First-principles data

When TlS (I4/mcm) is measured, a = 7.77, c = 6.79 Å (TlSe type, polycrystal, X-ray diffraction). revTPSS gives TlSe-type TlS a unit-cell edge length a of 7.773 Å and a unit cell dimension c of 6.858 Å.
revPBE+D3 gives 1T-TiSe<sub>2</sub> (space group P-3m1) a formation energy per atom of -1.12 eV/atom.
As measured, Fe3C (Pnma) has a volume of 9.66 Å³/atom (60 K, diffraction). rev-vdW-DF2 predicts that cohenite (Fe<sub>3</sub>C) has a volume per atom of 9.3 Å3/atom.
DFT-LDA gives double perovskite Ba<sub>2</sub>MgWO<sub>6</sub> (space group Fm-3m) a formation energy per atom of -3.13 eV/atom.
HSE06+D3 predicts that fluorite-type AuIn<sub>2</sub> has a polycrystalline shear modulus G of 27.6 GPa, an isotropic Young's modulus of 74.6 GPa, a ν (polycrystalline) of 0.352, a single-crystal elastic constant C11 of 115 GPa, a single-crystal elastic constant C12 of 68.5 GPa and a single-crystal elastic constant C13 of 68.5 GPa.
Measurements on ZnF2 (P42/mnm) find a C33 of 192.2 GPa, a C44 of 39.5 GPa and a C66 of 80.7 GPa. LAK predicts that rutile ZnF<sub>2</sub> has a single-crystal elastic constant C33 of 206 GPa, a single-crystal elastic constant C44 of 35.8 GPa and a single-crystal elastic constant C66 of 78.4 GPa.
Experimentally, PbWO4 (I41/a) has an electronic permittivity of 4.3 (single crystal, in the basal plane, 293 K, infrared reflectivity oscillator fit). r2SCANh predicts that stolzite (PbWO<sub>4</sub>) has an electronic contribution to the dielectric constant of 4.38.
Experiment gives InVO4 (Cmcm) a volume of 13.53 Å³/atom (diffraction). r2SCAN, at 300 K with vibrations gives InVO<sub>4</sub> (space group Cmcm) a volume per atom of 13.7 Å3/atom.